Simulation summary

r²SCAN gives tetragonal RuPt intermetallic [#141] a basal-plane ρλ of 4.864 10⁻¹⁶ Ω m² and an out-of-plane (c-axis) ρλ product of 9.529 10⁻¹⁶ Ω m².

CAM-B3LYP gives monoclinic scandium indium aluminum nitride (Sc3In3Al2N8) [#10] (-3% strain along the [010] axis, no transverse cell relaxation) a calculated minimum direct band gap of 6.499 eV.

r²SCAN+rVV10 gives cubic nickel gallium germanide (Ni4GaGe3) [#229] a calculated bandgap energy of 0.0 eV.

HSE06 predicts that tetragonal VNi intermetallic [#123] has a V/N of 11 Å³ per atom.

optB88-vdW predicts that monoclinic Pb5 S1 Te4 [#12] (remark: doubtful) has an average electron effective mass of 0.13 mₑ.

PBEsol predicts that monoclinic Au1 La1 O2 S1 [#4] (-3.6% biaxial (001) strain at constant perpendicular cell length) has a wavenumber of the lowest-lying optical phonon at the Brillouin zone centre (negative if imaginary) of 36.22 cm-1.

MACE-MPA-0 (machine-learned potential) predicts that hexagonal C1 Hf2 P1 [#194] has a wavenumber of the lowest-lying optical phonon at the Brillouin zone centre (negative if imaginary) of 67.07 cm-1.

PBEsol gives RbBaAgVSe4 [I-4] an E_f of -0.9 eV per atom.

Experiment gives Ge3N4 (P63/m) a = 8.028, c = 3.077 Å (β). Experiment gives Ge3N4 (hexagonal) a density of 5.25 g/cm³ (powder, 298 K). r²SCAN predicts that β-Ge3N4 has a cell length a of 8.051 Å, a cell parameter along the c axis of 3.083 Å, a D_calc of 5.256 g cm⁻³, an average nearest-neighbor distance of 1.836 Å and a closest interatomic contact involving germanium of 1.833 Å.

rSCAN predicts that Al4SnSiS2 [I-4] (remark: doubtful: it includes the strain energy of another functional's geometry) has an E_f of -0.4 eV per atom.

DD-r²SCANH predicts that monoclinic calcium lead tin telluride (CaPb2SnTe4) [#10] has a calculated bandgap energy of 0.9 eV.

PBEsol predicts that orthorhombic TiTa2W3 intermetallic [#38] has a longitudinal sound velocity v_l (polycrystalline) of 4.663 km s⁻¹, a polycrystalline transverse sound velocity of 2.300 km s⁻¹ and a Θ_D (elastic) of 303.4 K.

AM05 gives Ba2Ag2S2Se [C2/m] a hole effective mass (harmonic mean over directions) of 0.748 mₑ.

PBEsol predicts that orthorhombic indium gallium aluminum phosphide (InGaAl3P5) [#44] (+1% biaxial (001) strain at constant perpendicular cell length) has a wavenumber of the lowest-lying optical phonon at the Brillouin zone centre (negative if imaginary) of 64.92 cm-1, an average high-frequency dielectric constant of 9.339 and a long-wavelength index of refraction (isotropic average) of 3.056.

DSH gives orthorhombic O8 Pb2 Si1 Sn1 [#71] (lattice parameters set to SnGe2SiO8 values) a calculated bandgap energy of 4.8 eV.

In the lab, unstrained O2 Si1 (P42/mnm) shows a highest zone-centre phonon of 966.2 cm⁻¹ (Raman). r²SCAN predicts that tetragonal O2 Si1 [#122] (+3% strain along the [110] axis, no transverse cell relaxation) (remark: without LO-TO splitting) has a highest optical phonon frequency at Γ of 1141 cm-1.

PET-MAD-S 1.6 (machine-learned potential) gives rhombohedral indium scandium oxide (InSc3O6) [#148] (remark: without LO-TO splitting) a highest optical phonon frequency at Γ of 647 cm-1.

r²SCAN predicts that monoclinic Ga2 Ge1 Mg1 N4 [#6] (lattice parameters set to MgAl2GeN4 values) has an average nearest-neighbor distance of 1.869 Å and a mean distance between the gallium site and the 4 closest atoms of 1.929 Å.

r²SCAN gives tetragonal Sc4HfAg intermetallic [#123] a DOS near E_F (about ±0.2 eV) of 1.433 states/eV per atom, an intraband plasma frequency ω_p (isotropic average) of 2.850 eV, a ħω_p,ab of 3.184 eV, a c-axis unscreened plasma energy of 2.023 eV, a bulk resistivity × MFP, directional mean of 15.38 10⁻¹⁶ Ω m² and a basal-plane ρλ of 13.18 10⁻¹⁶ Ω m².

HSE06 gives orthorhombic Au2 Mg1 Se4 Si1 [#31] a V/N of 26 Å³ per atom.

PET-OMat-S (machine-learned potential) gives rhombohedral potassium copper phosphide (KCu4P3) [#166] a V/N of 18 Å³ per atom.

HSE06 gives cubic barium ruthenium thallium oxide (Ba2RuTlO6) [#225] (remark: not the ground state) an E_f of -1.7 eV per atom.

PBEsol+DMFT gives ilmenite-type MnSnO3 (remark: not the ground state) a largest persistent d-electron local moment in the paramagnet of 4.861 μB and a maximum instantaneous local moment of a d shell of 4.875 μB.

r²SCAN+SOC predicts that tetragonal CaZrIr2 intermetallic [#123] (-4.5% biaxial (001) strain at constant perpendicular cell length) has a DOS near E_F (about ±0.2 eV) of 0.310 states/eV per atom, an energy difference ΔE with respect to the unstrained lattice of 83.50 meV atom⁻¹ and an average of the two in-plane principal stresses (tension taken as positive) of -17.13 GPa.